Calculated properties

We ran MACE-MPA-0 (machine-learned potential) on Sr2CdO3 (I4/mmm) (at 4 GPa) and found that its volume is 15.6 Å³/atom.

We ran r2SCAN meta-GGA on zinc-blende cadmium sulphide (F-43m) and found that its volume is 25.5 Å³/atom. In experiments on it, the volume is 24.81 Å³/atom (diffraction).

We ran DFT (PBEsol) on AlZnBO4 (I-4) ((001) biaxial strain, ε = -0.8%) and found that its volume is 10.1 Å³/atom.

We ran Hartree-Fock on ordered InP0.8Sb0.2 (Cm) and found that its volume is 28.4 Å³/atom.

When CdRbP (P63/mmc) is calculated with GAM, the volume is 31.6 Å³/atom.

We ran DFT (PBEsol) on ScZnIn (F-43m) and found that its volume is 20.7 Å³/atom.

We ran MACE-MPA-0+D3(BJ) (machine-learned potential) on Zr2HfSe3S3 (P1) and found that its volume is 23.1 Å³/atom.

When CdNaRbO2 (C2/m) is calculated with DFT-LDA, the volume is 16.9 Å³/atom.

We ran r2SCAN meta-GGA on Ca2HgP2 (I4/mmm) and found that its volume is 27.4 Å³/atom.

When ordered Ga0.6Al0.4N (I-4m2) (under 2 GPa) is calculated with mBEEF, the volume is 10.8 Å³/atom.

We ran MS1 on PtPdTiZrSi2 (I212121) and found that its volume is 17.7 Å³/atom.

When Ti3Co (Immm) is calculated with AM05, the volume is 14.3 Å³/atom.